Calculated properties

| formula | symmetry | method | result | measured |
|---|---|---|---|---|
| monoclinic calcium chromium oxide Ca2Cr5O10 | #12 | r2SCAN+U | volume 11.9 Å³/atom | - |
| tetragonal potassium thallium oxide K3TlO2 | #115 | r²SCAN | volume 22.2 Å³/atom | - |
| orthorhombic rubidium gold oxide RbAuO2 | #31 | r2SCANh | energy of formation -0.75 eV/atom | - |
| hexagonal Tb-Cd compound TbCd2 | #191 | GGA-PBE | volume 24.8 Å³/atom | volume 23.96 Å³/atom (diffraction) |
| trigonal calcium palladium boride Ca2Pd9B5 | #156 | r²SCAN | net moment 0.00 μB/atom | - |
| Bi2SeS2 | R-3m | r2SCAN+rVV10 | calculated band gap 1.06 eV | - |
| orthorhombic Rb2P2S6 | #71 | HSE | calculated band gap 2.74 eV | - |
| Rb3VNF5 | I4/m | r2SCAN+U | largest atomic moment 1.57 μB; magnetisation 0.00 T; lead of parallel spins over the best other order -348 meV per magnetic atom | - |
| tetragonal barium rhodium palladium arsenide BaRhPdAs2 | #139 | r²SCAN | volume 22.0 Å³/atom | - |
| tetragonal Y-Mg-Sn compound YMgSn | #139 | r²SCAN | energy of formation -0.68 eV/atom | - |
| monoclinic CsSbO2 | #15 | r2SCAN+rVV10 | volume 23.1 Å³/atom | - |
| tetragonal PON (phosphorus oxynitride) | #119 | r²SCAN | volume 13.1 Å³/atom | - |
| monoclinic potassium nickel cobalt fluoride KNiCoF6 | #10 | r2SCAN+U fit to orders, Monte Carlo | Néel temperature by the fit to orders 353 K | - |
| monoclinic silver antimony sulfide | #15 | r2SCAN+D4 | volume 23.4 Å³/atom | volume 23.17 Å³/atom (diffraction) |
| CsPbBiF6 | C2/m | HSE | calculated least direct gap 5.42 eV | - |
| monoclinic manganese niobium oxide MnNb3O6 | #12 | r2SCAN+U | net moment 0.00 μB/atom | - |